Simulation summary

r2SCAN+rVV10 run on norbergite-type Al3BO6 finished: calculated min. direct gap = 6.67 eV
DFT (r2SCAN) run on NiPdF4 (P21/c) finished: magnetization M = 0.00 μB/atom
r2SCAN+rVV10 run on Al3PS3 (Pc) finished: volumetric mass density = 2.33 g/cm^3, formation energy with respect to competing phases = 33 meV per atom, cohesion energy = 4.51 eV per atom
DFT (PBE) run on NaMnO2 (I41/a) finished: atomic volume = 11.1 A^3/atom [experimental value: NaMnO2 (C2/m): volume = 10.70 Å³/atom (diffraction)]